DFT results

Within PBE0@PBE, a two-dimensional crystal of ordered GaTe₀.₅Se₀.₅ (space group P3̄m1, trigonal) (1L) is found to have a theoretical smallest valence-to-conduction band gap at the same k-point of 2.649 eV. Measurements on GaTe0.5Se0.5 (alloy, monoclinic, C2/m) find a band gap of 1.8 eV (nanostructure, photoluminescence).

Within PBE, A15 Mo₃Ga (space group Pm3̄n, cubic) is found to have a density of electronic states g(E) within roughly 0.4 eV on either side of the Fermi level of 0.445 states/eV per atom.

ordered ZnS₀.₈Te₀.₂ (space group I4̄m2, tetragonal) was studied in PET-OMat-S (machine-learned potential), where its polycrystalline shear modulus in the Voigt-Reuss-Hill approximation equals 29.10 GPa, its Young's modulus (Voigt–Reuss–Hill average) equals 75.44 GPa, its c11 equals 110.6 GPa, its c12 equals 25.86 GPa, its c13 equals 49.57 GPa and its c33 equals 84.73 GPa.

Within PBE, ordered Hf₀.₂₅Zr₀.₅Ti₀.₂₅O₂ (space group Pm, monoclinic) is found to have an a-axis lattice constant of 5.592 Å, a unit-cell parameter b of 3.354 Å and a c-axis lattice parameter of 6.481 Å.

Within r2SCAN, TaW(010) surface (space group Cmme, orthorhombic) (t_film = 4.6 Å) is found to have a vacuum work function of 4.70 eV.

Al₂Cu (space group P2/m, monoclinic) was studied in PBE, where its density of electronic states g(E) within roughly 0.2 eV on either side of the Fermi level equals 0.282 states/eV per atom.

Within PBEsol, ordered Zr₀.₅Hf₀.₅Se₂(100) surface (space group I4̄m2, tetragonal) (t_film = 7.9 Å) is found to have an electron affinity (EA) of 5.08 eV.

Within HSE06, a two-dimensional crystal of CrPSe₄ (space group C2/m, monoclinic) (thickness of 2 layers) is found to have a theoretical energy band gap of 1.00 eV.

Within r2SCAN, the (11-20) surface of Hf5Zr (space group P-6m2) (9.5 Å film) is found to have a vacuum work function of 3.16 eV.

Within PBE, GeC₃Si₁₂ (space group Pm, monoclinic) (remark: doubtful: it includes the strain energy of another functional's geometry) is found to have a ΔHf of 0.24 eV per atom.

Within revPBE, the (11-20) surface of La2Al2I (space group P63/mmc) (8.7 Å film) is found to have a density of electronic states g(E) within roughly 0.2 eV on either side of the Fermi level of 0.722 states/eV per atom.

ordered Ta₀.₅Nb₀.₅As₀.₅P₀.₅ (space group Imm2, orthorhombic) was studied in PBEsol, where its density of electronic states g(E) within roughly 0.4 eV on either side of the Fermi level equals 0.218 states/eV per atom.

Within PBE+D3(BJ), Al substituting for Nb in TaNbS3Se (space group P3m1) (1 in 4) is found to have a substitutional energy of 2.44 eV.

alpha-Sr₂CrO₄(001) surface (t_film = 6.4 Å) was studied in r2SCAN, where its vacuum work function equals 3.12 eV.

Within MACE-MPA-0 (machine-learned potential), a neutral H interstitial in Al₆P₅N (space group P31m, trigonal) (vs. pure elements, 36 atoms/cell) is found to have an energy of formation of 0.83 eV.

Within r2SCAN, AgInSn(112̄0) surface (space group P3m1, trigonal) (t_film = 5.2 Å) is found to have an avg. NN distance rNN of 2.843 Å, an extent of the slab's atomic coordinates along the surface normal of 3.760 Å and a minimum interatomic distance of 2.832 Å.

Ta₂NbN₃(101̄0) surface (space group P6̄2m, hexagonal) (t_film = 4.5 Å) was studied in optB88-vdW (remark: doubtful: it includes the strain energy of another functional's geometry), where its surface formation energy equals 3.65 J m-2.

A neutral missing Al atom (site 1 of 2) in InGaAlSb₃ (space group P1, triclinic) (vs. pure elements, 24 atoms/cell) was studied in PBEsol, where its energy of formation equals 2.10 eV.

Within PBEsol, a neutral missing Zn atom in AuZn (space group P6₃/mmc, hexagonal) (supercell of 32 atoms, under gold-rich conditions) is found to have an energy of formation of 0.69 eV.

ordered Cd₀.₅Zn₀.₅Se₀.₅Te₀.₅(112̄0) surface (space group R3m, rhombohedral) (t_film = 4.3 Å) was studied in PBE, where its electron affinity (EA) equals 3.41 eV.

A sheet of Sn3Se5S was studied in HSE06@PBE (remark: doubtful), where its ionization potential equals 6.47 eV.

Within r2SCAN, ordered Zr₀.₅Ti₀.₅WN(010) surface (space group Amm2, orthorhombic) (t_film = 10.6 Å) (remark: doubtful: the cells may differ in a second way, such as a distortion that only some of them made, so their differences needn't come from the stated change) is found to have a density of electronic states g(E) within roughly 0.2 eV on either side of the Fermi level of 0.584 states/eV per atom.

MnZnTe₂(001) surface (space group Pnnm, orthorhombic) (t_film = 8.3 Å) was studied in PBE, where its density of electronic states g(E) within roughly 0.4 eV on either side of the Fermi level equals 0.361 states/eV per atom, its spin polarization P close to the Fermi level equals 0.43 % and its highest spin moment of any atom equals 4.263 μ_B.

ordered Sb₂Se₂.₅S₀.₅ (space group Pmn2₁, orthorhombic) was studied in PBE+D3(BJ), where its mean nearest-neighbour (NN) separation for sulfur equals 2.499 Å.